MnBi2Te4 in R-3m, neutral Te vacancy (3-fold site), under +3% of biaxial strain in the (0001) plane, 28-atom cell, from the pure elements; PET-OMat-S (machine-learned potential) (remark: doubtful: it includes the strain energy of another functional's geometry); ΔE_f 1.35 eV
D023 ZrAl₃ in I4/mmm, No. 139, Hf_Zr defect, 10% Hf; r2SCAN; unit-cell parameter a 3.997 Å; lattice constant c 17.18 Å; average distance from the impurity site to the 12 nearest atoms 2.891 Å; relative change in mean atomic volume -0.223 %
In₃GaSe₃S in Pm, No. 6, 2D sheet, 1 layer; r2SCAN+rVV10 (remark: doubtful); VBM depth below vacuum 6.34 eV
beta-Ge3N4 in P63/m, neutral Ge vacancy, 42-atom cell; r2SCAN; cell spin magnetic moment 4 μB; largest single-site spin moment (m_max) 0.650 μB
TlPbI₃ (1 1 0) surface in Cmcm, No. 63, 17.5 Å film; PBEsol; surface formation energy 0.18 J m-2
BiPd (11-20) surface in P6₃/mmc, No. 194, 8.6 Å film; PBE; surface formation energy 0.65 J m-2
cubic SrF₂ (1 1 1) surface, 13.3 Å film; PBE+D4; electron affinity (EA) 1.24 eV
Sb2S3 in R-3m, neutral S vacancy (6-fold site), 35-atom cell, S-rich; vdW-DF-C09; ΔE_f 2.18 eV
VS (0 0 1) surface in Pnma, No. 62, 5.7 Å film; PBE; work function 4.45 eV
lautite (CuAsS), (0 0 1) surface, 10.7 Å film; LDA; calculated electronic band gap 0.00 eV
TaAsO5 in P4/nmm, neutral Ta interstitial, 28-atom cell, from the pure elements; MACE-MPA-0 (machine-learned potential); ΔE_f -1.02 eV
MgIn₂Se₄ in R-3m, No. 166; rev-vdW-DF2; unit-cell parameter a 4.096 Å; lattice constant c 39.89 Å; vs experiment: a = 4.03, c = 39.7 Å
IrSi, (100) film, about 8 Å thick; PBE; unit-cell parameter a 3.272 Å; cell length b 6.312 Å; ⟨d_NN⟩ 2.389 Å; out-of-plane distance between the outermost atoms 7.292 Å
AlAs; r2SCAN; Voigt–Reuss–Hill shear modulus 45.21 GPa; aggregate Young's modulus Y (VRH) 113.3 GPa; elastic stiffness c11 117.6 GPa; elastic stiffness c12 56.13 GPa; elastic stiffness c44 58.54 GPa; Poisson's ratio (Voigt–Reuss–Hill average) 0.254; vs experiment: shear modulus 44 GPa, Young's modulus 116 GPa, C11 119.3 GPa (zinc blende, 300 K), C12 57 GPa, C44 59.5 GPa (zinc blende, 300 K), Poisson's ratio 0.27
InGa₅N₆ in R3, No. 146, C_N defect (site 2 of 4), 1 in 12; PBE; unit-cell parameter a 5.687 Å; lattice constant c 16.10 Å; average distance from the impurity site to the 4 nearest atoms 2.020 Å; relative change in mean atomic volume 0.816 %
W₄MoC₅ in Cm, No. 8, neutral V_C defect (site 4 of 5), 30-atom cell, from the pure elements; PET-MAD-S 1.6 (machine-learned potential); ΔE_f 2.18 eV
Cu₈O₂SeS in F-43m, No. 216; PBEsol; m_e* 0.24 m_0
HfO₂, (100) thin film, about 9 Å thick, with Sn for the outermost Hf; LDA; ⟨d_NN⟩ 2.068 Å; out-of-plane distance between the outermost atoms 7.252 Å; distance from a substituent to the closest unsubstituted atom of the slab 2.022 Å
alpha-Ga₂O₃ (10-11) surface in R-3c, No. 167, 6.2 Å film; HSE06@PBE; electron affinity (EA) 4.70 eV; vs experiment: Ga2O3 (C2/m): electron affinity 4 eV (approximate)
Y₂Sc₂InN₅ in Cm, No. 8, neutral In_Sc defect (site 1 of 2), 30-atom cell, from the pure elements; PBE (remark: doubtful: it includes the strain energy of another functional's geometry); ΔE_f 4.40 eV
In₂CS in P3m1, No. 156; PBEsol (remark: doubtful); elastic stiffness c44 19.99 GPa; Poisson's ratio (Voigt–Reuss–Hill average) 0.320; longitudinal acoustic velocity (polycrystalline average) 4.576 km/s; polycrystalline transverse sound velocity 2.354 km/s; Debye temperature (elastic) 286.9 K
CuVOTe (1 0 0) surface in P4/nmm, No. 129, 7.2 Å film; PBEsol; D(E) averaged from about 0.2 eV below to about 0.2 eV above E_F 0.583 states/eV per atom; spin polarisation in the vicinity of the Fermi level 48.31 %; largest single-site spin moment (m_max) 1.336 μB
VCr₃B₃C (0 1 0) surface in Amm2, No. 38, 4.4 Å film; PBEsol (remark: doubtful); D(E) averaged from about 0.2 eV below to about 0.2 eV above E_F 1.030 states/eV per atom
Mg₃ZnF₈ in Immm, No. 71; vdW-DF-cx (remark: doubtful: it includes the strain energy of another functional's geometry); energy relative to the composition-weighted average of MgF₂ and ZnF₂ in their P42/mnm forms 1.272 meV/atom
SnGeO₄, (100) thin film, about 10 Å thick ({110} on the underlying tetragonal axes), with Te for the outermost O; PBEsol; work function 4.68 eV
Cd₂SSe in P3m1, No. 156, Te_Se defect (site 1 of 3), 1 in 9; PBEsol; energy of substitution 0.56 eV
Si3C in P-4m2, neutral Si vacancy (next to 2 C), 32-atom cell, C-rich; PBE; ΔE_f 1.22 eV
Mo₂Se₃Te in P3m1, No. 156, neutral V_Te defect, 24-atom cell, from the pure elements; PET-OMat-S+D3(BJ) (machine-learned potential); ΔE_f 2.54 eV
GeSb₂SeTe₃, neutral V_Se defect in a sheet, 28-atom cell, from the pure elements; LDA; ΔE_f 1.77 eV
CrCl₃ in C2/m, No. 12, 2D sheet, 2 layers; vdW-DF; electron affinity (EA) 5.24 eV
AlGa₂N₃ (1 0 0) surface in Imm2, No. 44, 6.3 Å film; PBE; VBM depth below vacuum 5.72 eV
heazlewoodite (Ni₃S₂), (10-11) surface, 12.2 Å film; PBE; D(E) averaged from about 0.2 eV below to about 0.2 eV above E_F 0.540 states/eV per atom